Q: What does HSE06 give for tetragonal sodium ferrite (NaFeO2) in I-42d, #122?
A: The atomic volume is 14 Å³/atom.
In the lab, NaFeO2 (Pna21) shows a volume of 13.60 Å³/atom (diffraction).

Q: What does r²SCAN give for tetragonal NpRu2Ge2 (neptunium ruthenium germanide) in I4/mmm, #139?
A: The atomic volume is 18 Å³/atom.

Q: What does r²SCAN give for rhombohedral NaCo3CrS5 (sodium cobalt chromium sulfide) in R3m, #160?
A: The atomic volume is 18 Å³/atom.

Task: estimate the r²SCAN result for Cs2ThF6 in P-3m1.
Answer: atomic volume 22 Å³/atom

Task: estimate the r²SCAN result for L12 Au3Li.
Answer: atomic volume 16 Å³/atom
As measured, it has a volume of 15.68 Å³/atom (diffraction).

Q: What does PBE0 give for elpasolite InNaK2F6?
A: The atomic volume is 16 Å³/atom.

Q: What does HSE06 give for rhombohedral BaSr2Ta2O8 (barium strontium tantalum oxide) in R-3m, #166?
A: The atomic volume is 16 Å³/atom.

Task: estimate the r²SCAN result for monoclinic CaSbO2Cl in P2_1/m, #11.
Answer: atomic volume 19 Å³/atom

Q: What does r²SCAN+U give for triclinic Ba6Co5NbO17 (barium cobalt niobium oxide) in P1, #1?
A: The atomic volume is 14 Å³/atom.

Task: estimate the r²SCAN+U result for rhombohedral Cs2Co2O5 (cesium cobalt oxide) in R3m, #160.
Answer: atomic volume 21 Å³/atom

Task: estimate the r²SCAN result for Li5Tm3Mg2N6 in C2/m.
Answer: atomic volume 11 Å³/atom

Q: What does r²SCAN give for tetragonal Fe4Ni5Ge3 (iron nickel germanide) in P4/mmm, #123?
A: The atomic volume is 12 Å³/atom.